compound & space group & system & functional & remark & result & expt. \\
\hline
RhCoZnSn(110) slab & F-43m & 4.3 Å film & PBEsol & - & surface formation energy 1.49 J m-2 & - \\
ordered Sn0.5Si2Ge1.5C & Cm & Al_Si (next to 2 C), 1 in 12 & r²SCAN & - & substitution energy E_sub -1.05 eV & - \\
HgSb2Se2Cl2 & C2/m & - & HSE06 & - & volume per atom 31.4 Å^3/atom & - \\
Co3Cu4(100) slab & I4mm & 6.2 Å film & r²SCAN & - & total magnetic moment per atom 0.83 μB per atom & - \\
In2TaNbO8 & P2 & - & LDA & doubtful: it includes the strain energy of another functional's geometry & formation energy per atom -2.65 eV atom⁻¹ & - \\
BaAg4As2(001) slab & P42/mnm & 10.7 Å film & HSE06 & - & calculated energy band gap 0.00 eV & - \\
Ta2Nb5(110) slab & I4/mmm & 6.9 Å film & N12 & doubtful: it includes the strain energy of another functional's geometry & surface formation energy 2.50 J m-2 & - \\
Zn2BiVO6 & P-1 & Ti_Bi, 1 in 4 & HSE06 & - & calculated widest gap in the density of states around EF 2.432 eV; calculated E_gap (HOMO-LUMO) 2.432 eV; total magnetic moment per cell 1 μ_B; maximum site-projected spin moment 0.772 μ_B & undoped Zn2BiVO6 (P-1): band gap 2.4 eV (powder, diffuse reflectance) \\
SrAuSn2(001) slab & Cmcm & 7.0 Å film & PBEsol & - & surface formation energy 0.68 J m-2 & - \\
CaMg2Cu2 & Cmc21 & - & HSE06 & doubtful & DOS near EF (about ±0.2 eV) 0.375 states/eV per atom & - \\
Mg3Y3PtSi2 & P-62m & neutral Si interstitial, 27-atom cell, from the pure elements & OFR2 & doubtful: it includes the strain energy of another functional's geometry & defect formation enthalpy ΔHf 1.93 eV & - \\
CsAg2BrCl2 & Cmcm & - & SevenNet-l3i5 (machine-learned potential) & - & formation energy per atom -0.99 eV atom⁻¹ & - \\
Ga4Al4AsSb7 & Cm & Cd substituting for Ga (site 2 of 4), 8.33% Cd & r²SCAN & - & calculated widest gap in the density of states around EF 0.573 eV; calculated E_gap (HOMO-LUMO) 0.000 eV & - \\
NaLiTe & Pnma & Br_Te, 1 in 8 & PBEsol & doubtful & total magnetic moment per cell 0.152 μ_B; maximum site-projected spin moment 0.004 μ_B & - \\
V2MnBr6 & C2/m & sheet, 1 layer & rVV10 & not the ground state & E_vac − E_CBM 4.45 eV & - \\
FeRhSe2 & P-4m2 & sheet, 2 layers & rVV10 & - & electron work function 4.21 eV & - \\
CaLa3Pt2(110) slab & Pmc21 & 4.3 Å film & vdW-DF-cx & doubtful: it includes the strain energy of another functional's geometry & surface formation energy 1.09 J m-2 & - \\
Ta2NbSi2 & P4/mbm & - & PBEsol+SOC & - & DOS near EF (about ±0.4 eV) 0.565 states/eV per atom & - \\
zirconium monosulfide(100) slab & P4/nmm & 16.1 Å film & HSE03 & - & calculated energy band gap 0.00 eV & bulk ZrS (NaCl type, Fm-3m): band gap 0 eV (a metal, no gap) \\
CsSrBiBr6 & P312 & - & HISS & - & calculated minimum direct band gap 4.826 eV & - \\
Hf2RuSi2 & P4/mbm & - & r²SCAN & - & DOS near EF (about ±0.2 eV) 0.320 states/eV per atom & - \\
ordered SrPt4Sb0.5P5.5 & P1 & - & PBEsol & - & ΔE_mix vs. C2/c SrPt4Sb6 and C2/c SrPt4P6 38.69 meV per atom & - \\
Ti2MnIr2CuGa2 & P-4m2 & Ir_Cu^0, 32-atom cell & r²SCAN & - & mean outward relaxation of the nearest neighbours around the defect 0.020 Å; largest atomic shift in the host crystal 0.033 Å & - \\
SrSc2In3 & P4/mmm & neutral Sc-on-Sr antisite, 24-atom cell & r²SCAN & - & mean outward relaxation of the nearest neighbours around the defect -0.090 Å; largest atomic shift in the host crystal 0.216 Å & - \\
Sc2S(101) slab & P4/nmm & 10.1 Å film & HSE06 & - & electron work function 3.40 eV & - \\
KCa2O6I & R3 & Sr_K, 1 in 4 & PBEsol & doubtful: the result may have an error that comes from the set-up or the analysis & calculated widest gap in the density of states around EF 2.227 eV & - \\
lithium magnesium nitride & F-43m & - & r²SCAN & - & lattice parameter along the a axis 4.959 Å & a = 4.97 Å (filled zincblende) \\
ordered Cs0.8K0.2Au & P4/mmm & - & WC & - & volume per atom 33.7 Å^3/atom & - \\
CoNiAs & Pnma & v_As^0, 24-atom cell, from the pure elements & MACE-MPA-0 (machine-learned potential) & - & defect formation enthalpy ΔHf 2.65 eV & - \\
Ti2NbZn3(110) slab & P4/mmm & 7.9 Å film & r²SCAN & - & ⟨dNN⟩ 2.721 Å; film thickness measured between the outermost atomic centers 5.946 Å; shortest interatomic distance 2.710 Å & - \\
CaAuSb(10-10) slab & P63mc & 12.1 Å film & PBEsol & - & electron work function 4.02 eV & - \\
GaAlNP & Pmn21 & N_i^0, 32-atom cell & sX-LDA & doubtful & total magnetic moment per cell 1 μ_B; maximum site-projected spin moment 0.311 μ_B & - \\